Calculated properties

At the PET-OMat-S (machine-learned potential) level, rhombohedral Mn2BiSbO6 (R3) shows a shear modulus (Hill average) of 34.50 GPa, a Young's modulus (Hill average) of 90.04 GPa, an elastic constant C11 of 150.4 GPa, an elastic constant C12 of 94.29 GPa, an elastic constant C13 of 29.59 GPa and an elastic constant C33 of 114.0 GPa. At the r2SCAN meta-GGA level, rock-salt LaAs (Fm-3m) shows a shear modulus (Hill average) of 44.07 GPa, a Young's modulus (Hill average) of 109.2 GPa, an elastic constant C11 of 158.4 GPa, an elastic constant C12 of 25.47 GPa, an elastic constant C44 of 33.27 GPa and a Poisson's ratio (Hill average) of 0.239. At the MACE-MPA-0 (machine-learned potential) level, rhombohedral ordered Ga1.5Al0.5S3 (R3) shows a shear modulus (Hill average) of 23.28 GPa, a Young's modulus (Hill average) of 64.18 GPa, an elastic constant C11 of 141.1 GPa, an elastic constant C12 of 85.22 GPa, an elastic constant C13 of 49.05 GPa and an elastic constant C33 of 146.8 GPa. According to Tersoff (force field), GeSi9 (R3m) has a shear modulus (Hill average) of 52.66 GPa, a Young's modulus (Hill average) of 133.4 GPa, an elastic constant C11 of 176.5 GPa, an elastic constant C12 of 60.71 GPa, an elastic constant C13 of 49.28 GPa and an elastic constant C33 of 187.1 GPa. According to PET-OMAD-S (machine-learned potential), trigonal NbTaTiN3 (P3m1) has a shear modulus (Hill average) of 129.9 GPa, a Young's modulus (Hill average) of 339.0 GPa, an elastic constant C11 of 453.4 GPa, an elastic constant C12 of 154.6 GPa, an elastic constant C13 of 249.5 GPa and an elastic constant C33 of 393.3 GPa. At the MACE-MPA-0 (machine-learned potential) level, trigonal Hg2ZnSTe2 (P3m1) (at the lattice parameters of CdHg2STe2) shows a shear modulus (Hill average) of 15.09 GPa, a Young's modulus (Hill average) of 38.61 GPa, an elastic constant C11 of 48.43 GPa, an elastic constant C12 of 20.87 GPa, an elastic constant C13 of 14.08 GPa and an elastic constant C33 of 68.87 GPa. At the r2SCAN meta-GGA level, wurtzite CdTe (P63mc) shows a shear modulus (Hill average) of 13.58 GPa, a Young's modulus (Hill average) of 36.64 GPa, an elastic constant C11 of 59.16 GPa, an elastic constant C12 of 33.19 GPa and an elastic constant C13 of 27.04 GPa. In the lab, CdTe (F-43m) shows a shear modulus of 14 GPa (polycrystal, 298 K) and a Young's modulus of 36.5 GPa (polycrystal, 298 K, hot-pressed). According to DFT (PBE), wurtzite InN (remark: doubtful) has a shear modulus (Hill average) of 51.57 GPa, a Young's modulus (Hill average) of 135.5 GPa, an elastic constant C11 of 197.3 GPa, an elastic constant C12 of 94.24 GPa, an elastic constant C13 of 75.81 GPa and an elastic constant C33 of 204.7 GPa. When InN (P63mc) is measured, the C12 is 104 GPa (298 K). When InN (P63mc) is measured, the C11 is 225 GPa (film, grazing-incidence inelastic x-ray scattering), the C13 is 108 GPa (film, grazing-incidence inelastic x-ray scattering) and the C33 is 265 GPa (film, grazing-incidence inelastic x-ray scattering).